DFT (PBEsol) gives CdPbSeTe (R3m, rhombohedral) (-1.5% strain applied along the [11-20] axis) a calculated bandgap of 0.00 eV. CHGNet 0.3.0+D3(BJ) (machine-learned potential) predicts that strontium aluminum niobate (P4/mmm, tetragonal) (biaxially strained by +1.6% in the (001) plane) has a V/N of 12.5 A^3/atom. MACE-MPA-0 (machine-learned potential) predicts that BiC3InN6 (R3c, rhombohedral) has an elastic stiffness c44 of 19.30 GPa, a ν (Hill average) of 0.385, a longitudinal sound velocity vl (polycrystalline) of 4.575 km/s, an aggregate shear-wave velocity VS of 1.982 km/s and a Debye temperature from elastic constants of 264.6 K. r2SCAN+rVV10 predicts that PtS2Se2Sn (C2/m, monoclinic) (remark: doubtful: it includes the strain energy of another functional's geometry) has a formation energy from the elements of -0.52 eV per atom. MACE-MPA-0+D3(BJ) (machine-learned potential) predicts that Al4AsP2Sb (P-42m, tetragonal) has a VRH shear modulus G of 37.41 GPa, a VRH-averaged elastic modulus E of 98.23 GPa, an elastic stiffness c11 of 116.8 GPa, an elastic stiffness c12 of 71.83 GPa, an elastic stiffness c13 of 71.91 GPa and an elastic stiffness c33 of 123.1 GPa. DFT (PBEsol) gives a sheet of PbBr2 (+4.8% biaxial strain in its plane) an E_vac − E_CBM of 4.45 eV. DFT (PBE) predicts that Cd3Mg3SeTe5 (P3m1, trigonal) has a V/N of 34.1 A^3/atom. PET-OMat-S (machine-learned potential) gives ordered K3P0.5As0.5 (P-6m2, hexagonal) (remark: without LO-TO splitting) a highest Γ-point phonon frequency of 147 cm⁻¹. HSE06@PBE predicts that rock-salt CsH (Fm-3m) has a calculated bandgap of 3.24 eV. Experimentally, it has a band gap of 4.4 eV (at zero pressure). DFT (PBE) predicts that In2GaP3 (P3m1) (-1% biaxial strain in the (0001) plane) has an E_strain of 2.354 meV atom⁻¹ and a mean in-plane normal stress in the tension-positive convention of -1.413 GPa. DFT (PBE) gives GeO8SiSn2 (Cmm2, orthorhombic) (+3% (010) biaxial strain, out-of-plane dimension fixed) a wavenumber of the lowest-lying optical phonon at the Brillouin zone centre (negative if imaginary) of 73.83 cm⁻¹. DFT (PBE) predicts that AlInNSb (Pmm2, orthorhombic) has a density of states within about 0.2 eV of the Fermi energy of 0.314 states/eV per atom and a mean magnitude of the group velocity on the Fermi surface of 7.251 10⁵ m/s. PBEsol+D3 predicts that CuH2KO2 (C2, monoclinic) has an electron band mass of 0.88 m0. hybrid DFT (HSE06) predicts that CdInO4Sc (R3m, rhombohedral) (at 5 GPa) has a calculated bandgap of 2.81 eV. LAK predicts that BInN2 (P-4m2, tetragonal) has a hole effective mass (harmonic mean over directions) of 0.368 m0. DFT (PBE) predicts that Al2GaInO6 (P-6m2, hexagonal) has an electron band mass of 0.27 m0. DFT (PBE) gives Ga5InN6 (P3m1) (+1% biaxial strain in the (0001) plane) an electron band mass of 0.11 m0. DFT (r2SCAN) predicts that D1a MoNi4 (biaxially strained by +1% in the (001) plane) has a density of states within about 0.2 eV of the Fermi energy of 0.991 states/eV per atom. DFT (LDA) predicts that AlN7Sc3Y3 (Cm, monoclinic) (remark: doubtful: the gap is so narrow that the bands may be crossed or inverted) has a calculated lowest direct bandgap of 0.813 eV. DFT (PBE) gives CuRh (P-6m2, hexagonal) a formation energy from the elements of 0.11 eV per atom. DFT (PBE) gives cubic K3Sb a volumetric mass density of 2.584 g/cm^3, a mean nearest-neighbor separation of 3.681 Å, a cell length a of 8.502 Å and a ⟨d⟩ from the Sb site to its 8 NNs of 3.681 Å. In the lab, it shows a density of 2.59 g/cm³ (cubic, BiF3 type, X-ray density) and a = 8.493 Å (powder). DFT (LDA) gives NaCl-type cadmium(II) telluride a density of states within about 0.2 eV of the Fermi energy of 0.442 states/eV per atom, a mean magnitude of the group velocity on the Fermi surface of 6.130 10⁵ m/s, a VRH shear modulus G of 24.52 GPa, a VRH-averaged elastic modulus E of 65.07 GPa, a ν (Hill average) of 0.327 and a longitudinal sound velocity vl (polycrystalline) of 3.532 km/s. In experiments on CdTe (F-43m), the shear modulus is 14.2 GPa. In experiments on CdTe (zincblende, F-43m), the Young's modulus is 37 GPa, the Poisson's ratio is 0.41 and the longitudinal speed of sound is 3.4 km/s (300 K). DFT (PBE) gives Co2Nb (P6_3/mmc, hexagonal) a density of states within about 0.4 eV of the Fermi energy of 1.526 states/eV per atom, a DOS spin polarization near EF of -9.26 % and a maximum local spin moment of 0.960 μ_B. DFT (PBEsol) predicts that manganous sulfide (Fm-3m, cubic) has a net magnetization of 1.85 μ_B/atom.